crystal  space group  case  method  remark  result  expt.
Mg4SSe3  Pm-3m  -  PBEsol  -  average κL at room temperature 8.852 W/m-K; average lattice thermal conductivity of the isotopically pure crystal at room temperature 9.014 W/m-K  -
Al2GaN3  P4/nmm  ε_biax = +2.4% in the (110) plane  PET-OMat-S+D3(BJ) (machine-learned potential)  -  average κL at room temperature 10.90 W/m-K; κL (⊥ c, 300 K) 11.87 W/m-K; lattice thermal conductivity κL along c at room temperature 8.964 W/m-K; average lattice thermal conductivity of the isotopically pure crystal at room temperature 10.95 W/m-K  -
Al2NP  Pmn21  ε_biax = +2% in the (001) plane  PET-MAD-S 1.6 (machine-learned potential)  -  average κL at room temperature 28.19 W/m-K; average lattice thermal conductivity of the isotopically pure crystal at room temperature 28.20 W/m-K  -
zinc-blende CdS  F-43m  -  PBEsol  -  average κL at room temperature 15.94 W/m-K; average lattice thermal conductivity of the isotopically pure crystal at room temperature 16.84 W/m-K  CdS (P63mc): thermal conductivity = 15.91 W/(m K) (298 K)
1T-hafnium(IV) selenide  P-3m1  sheared by +2.4% between the [1-100] and [11-20] axes  PET-MAD-S 1.6+D3(BJ) (machine-learned potential)  -  average κL at room temperature 5.967 W/m-K; κL (⊥ c, 300 K) 8.134 W/m-K; lattice thermal conductivity κL along c at room temperature 1.635 W/m-K; average lattice thermal conductivity of the isotopically pure crystal at room temperature 6.017 W/m-K  -
wurtzite zinc monoxide  -  -  PET-MAD-S 1.6 (machine-learned potential)  -  average κL at room temperature 53.43 W/m-K; κL (⊥ c, 300 K) 48.38 W/m-K; lattice thermal conductivity κL along c at room temperature 63.53 W/m-K; average lattice thermal conductivity of the isotopically pure crystal at room temperature 60.05 W/m-K  thermal conductivity = 0.54 W/(cm K) (wurtzite, approximate value), thermal conductivity = 60 W/(m K) (wurtzite, in the basal plane), thermal conductivity = 54 W/(m K) (single crystal, along c, 300 K)
CdHg4Se5  Imm2  -  PBEsol  doubtful  average κL at room temperature 0.975 W/m-K; average lattice thermal conductivity of the isotopically pure crystal at room temperature 0.978 W/m-K  -
zinc tin diphosphide  P-4m2  ε_biax = +1.6% in the (001) plane  r²SCAN  -  average κL at room temperature 40.60 W/m-K; κL (⊥ c, 300 K) 42.15 W/m-K; lattice thermal conductivity κL along c at room temperature 37.51 W/m-K; average lattice thermal conductivity of the isotopically pure crystal at room temperature 47.63 W/m-K  unstrained ZnSnP2 (I-42d): thermal conductivity = 4.2 W/(m K) (polycrystal, 300 K, flash thermal diffusivity)
cubic BAs  F-43m  -  PET-OMat-S (machine-learned potential)  -  average κL at room temperature 1062 W/m-K; average lattice thermal conductivity of the isotopically pure crystal at room temperature 1207 W/m-K  thermal conductivity = 1300 W/(m K) (zincblende, single crystal, 298 K)
chalcopyrite-type zinc silicon diphosphide  -  -  PET-OMAD-S (machine-learned potential)  -  average κL at room temperature 28.79 W/m-K; κL (⊥ c, 300 K) 28.63 W/m-K; lattice thermal conductivity κL along c at room temperature 29.11 W/m-K; average lattice thermal conductivity of the isotopically pure crystal at room temperature 29.88 W/m-K  -
karrooite (MgTi2O5)  Cmcm  -  PET-OMat-S+D3(BJ) (machine-learned potential)  -  average κL at room temperature 8.617 W/m-K; average lattice thermal conductivity of the isotopically pure crystal at room temperature 8.654 W/m-K  -
ferroelectric lithium metaniobate  R3c  6 GPa  r²SCAN  -  average κL at room temperature 6.989 W/m-K; κL (⊥ c, 300 K) 6.406 W/m-K; lattice thermal conductivity κL along c at room temperature 8.156 W/m-K; average lattice thermal conductivity of the isotopically pure crystal at room temperature 7.010 W/m-K  LiNbO3 (R3c) at ambient pressure: thermal conductivity = 4.6 W/(m K), thermal conductivity = 4.5 W/(m K) (single crystal, in the basal plane, 300 K), thermal conductivity = 4.4 W/(m K) (single crystal, along c, 300 K)
In2AlN3  P3m1  -  PET-MAD-S 1.6 (machine-learned potential)  -  average κL at room temperature 54.58 W/m-K; κL (⊥ c, 300 K) 59.69 W/m-K; lattice thermal conductivity κL along c at room temperature 44.36 W/m-K; average lattice thermal conductivity of the isotopically pure crystal at room temperature 54.97 W/m-K  -
Al2PSb  Pmc21  -  PET-MAD-S 1.6 (machine-learned potential)  -  average κL at room temperature 28.11 W/m-K; average lattice thermal conductivity of the isotopically pure crystal at room temperature 28.56 W/m-K  -
barium zinc oxide  R-3m  3 GPa  PBEsol  doubtful  average κL at room temperature 5.610 W/m-K; κL (⊥ c, 300 K) 4.763 W/m-K; lattice thermal conductivity κL along c at room temperature 7.304 W/m-K; average lattice thermal conductivity of the isotopically pure crystal at room temperature 5.653 W/m-K  -
FRb3Te  Pm-3m  -  PET-OMAD-S+D3(BJ) (machine-learned potential)  -  average κL at room temperature 0.942 W/m-K; average lattice thermal conductivity of the isotopically pure crystal at room temperature 0.948 W/m-K  -